Crystal; Space group; System; Theory; Remark; Result; expt.
tetragonal ordered Hf₀.₅Zr₀.₅N; P4/mmm; -; PET-OMAD-S (machine-learned potential); -; elastic-constant Debye temperature TD 540.0 K; -
trigonal SnGe₅; P3m1; -; r2SCAN; -; near-Fermi-level density of states (DOS, window half-width ≈ 0.4 eV) 0.058 states/eV per atom; -
monoclinic MoReS₄; Cm; ultrathin sheet, 3 layers; optB88-vdW; -; near-Fermi-level density of states (DOS, window half-width ≈ 0.2 eV) 0.514 states/eV per atom; -
monoclinic ordered Sn₀.₂₅Si₀.₇₅; C2; point defect Snᵢ (q = 0), 32-atom cell; vdW-DF-C09; -; near-Fermi-level density of states (DOS, window half-width ≈ 0.4 eV) 0.240 states/eV per atom; -
LiNbO3-type ZnSnO₃; R3c; (112̄0) face, 10.7 Å film; rigid-ion Morse (force field); -; surface formation energy 2.0 J/m^2; -
hexagonal TaTiB₄; P6/mmm; point defect V_Ta (q = 0), 24-atom cell; PBEsol; -; "mean outward NN displacement Δr around the defect -0.039 Å; largest displacement magnitude among host-lattice atoms 0.043 Å"; -
orthorhombic PtSi; Pnma; (100) face, 8.4 Å film; PBE; -; near-Fermi-level density of states (DOS, window half-width ≈ 0.2 eV) 0.346 states/eV per atom; -
Co2Pd; P-3m1; (11-20) surface, 5.3 Å film; LDA; doubtful: it includes the strain energy of another functional's geometry; surface formation energy 2.7 J/m^2; -
cubic Mg₃MnO₄; Pm3̄m; point defect Cr_Mn, 1 in 4; PBEsol; -; "cell spin magnetic moment 1.042 μ_B; largest atomic spin magnetic moment 4.248 μ_B"; -
Mg2GaVP4; I-4; neutral Ga vacancy, 32-atom cell; PBEsol; -; "cell spin magnetic moment 3 μ_B; largest atomic spin magnetic moment 0.819 μ_B"; -
orthorhombic AlB₂N₂P; Imm2; (100) face, 4.0 Å film; PBE+D3; doubtful: it includes the strain energy of another functional's geometry; surface formation energy 1.4 J/m^2; -
InGaAsSb; Pm; -; PBEsol; -; "lattice parameter a 7.473 Å; unit-cell parameter b 4.316 Å; unit-cell parameter c 10.57 Å"; -
NaLiCr2O4; P-1; Pb substituting for Cr, 1 in 8; PBE; -; "cell spin magnetic moment 2 μ_B; largest atomic spin magnetic moment 2.377 μ_B"; -
TiO₂(B); C2/m; -; HSE06; -; calculated VBM–CBM gap 4.5 eV; band gap 3.0 eV (TiO2 (B), n-type)
α-GeSe; Pnma; ultrathin sheet, 3 layers; rev-vdW-DF2; -; E_vac − E_VBM 4.7 eV; GeSe (orthorhombic (GeS-type, Pnma)): ionisation energy 5.47 eV (photoemission)
hexagonal WSi₂; P6₂22; -; LDA; -; calculated energy separation between the highest filled and lowest empty states 0.000 eV; -